Computed values

When titanium dioxide (Pnma, orthorhombic) ((001) biaxial strain, ε = -4.5%) is calculated with DFT (PBEsol), the static relative permittivity is 12. Experiment gives unstrained TiO2 (phase not stated) a static permittivity of 104 (ceramic, 298 K, at 100 MHz).
When 15R-zinc sulphide (R3m, rhombohedral) is calculated with DFT (PBE), the static relative permittivity is 9. When ZnS (F-43m) is measured, the static permittivity is 8.32 (experimental value quoted from earlier work).
We ran DFT (PBE) on MgHgS2 (P3m1, trigonal) (remark: doubtful) and found that its static relative permittivity is 13.
We ran DFT (PBEsol) on YGaAlN3 (P3m1) and found that its static relative permittivity is 66.
We ran DFT (r2SCAN) on AlInSc4N6 (C2/m, monoclinic) (uniaxial strain ε = -1% along [001]) and found that its static relative permittivity is 42.
When delafossite CuScO2 (R-3m, rhombohedral) is calculated with DFT (PBEsol), the static relative permittivity is 14.
We ran DFT (PBE) on GeHf2O6 (C222, orthorhombic) ((100) biaxial strain, ε = +1%) and found that its static relative permittivity is 5.
We ran DFT (PBEsol) on cesium silver bismuth bromide double perovskite (uniaxial strain ε = -1.5% along [111]) and found that its static relative permittivity is 15.
We ran DFT-LDA on Al3P2As (P3m1) and found that its static relative permittivity is 11.
We ran DFT (PBEsol) on rhombohedral perovskite LAO and found that its static relative permittivity is 27. Experimentally, it has a static permittivity of 24 (single crystal, 300 K, at 10 GHz).
When HZO (I41/a, tetragonal) is calculated with DFT (PBEsol), the static relative permittivity is 55. As measured, Hf0.5Zr0.5O2 (alloy, mixed orthorhombic/tetragonal) has a static permittivity of 61 (298 K, 10 nm ALD film, oxygen-deficient (0.1 s ozone dose), 1 kHz, zero bias, small-signal capacitance).
We ran DFT (PBEsol) on Al4P3As (I-42m, tetragonal) ((001) biaxial strain, ε = -0.5%) and found that its static relative permittivity is 11.
When wurtzite zinc oxide (P63mc, hexagonal) (+1.5% [11-20]/[0001] shear strain) is calculated with DFT-LDA (remark: doubtful), the static relative permittivity is 10. Measurements on unstrained ZnO (P63mc) find a static permittivity of 8.84 (compressional-mode transducer orientation).
When rutile-type zinc fluoride is calculated with DFT (PBEsol), the static relative permittivity is 8.
We ran DFT (PBEsol) on YAgCs2Cl6 (Fm-3m, cubic) ((001) biaxial strain, ε = +2%) and found that its static relative permittivity is 14.
We ran DFT (PBEsol) on MgSiSb2 (Pna21) (remark: doubtful) and found that its static relative permittivity is 14.